LiBeN (P21/c): calculated and measured properties

Volume. Calculations give 8.04 Å³/atom with GGA-PBE, 8.243 Å³/atom with N12, 8.307 Å³/atom with r²SCAN+D4, 8.41 Å³/atom with the RPA on the volume (on r²SCAN's orbitals), 8.416 Å³/atom with PET-MAD-S 1.6 (machine-learned potential), 8.547 Å³/atom with PET-OMat-S (machine-learned potential), 8.364 Å³/atom with GGA-PBEsol, 8.38 Å³/atom with vdW-DF3-opt2, 8.182 Å³/atom with SevenNet-l3i5+D3(BJ) (machine-learned potential), 8.35 Å³/atom with r²SCANh, 8.34 Å³/atom with r²SCAN+rVV10, 8.4 Å³/atom with r²SCAN, 8.267 Å³/atom with r²SCAN+D3(BJ)-ATM and 8.34 Å³/atom with HSE. Experiment gives 8.58 Å³/atom (diffraction).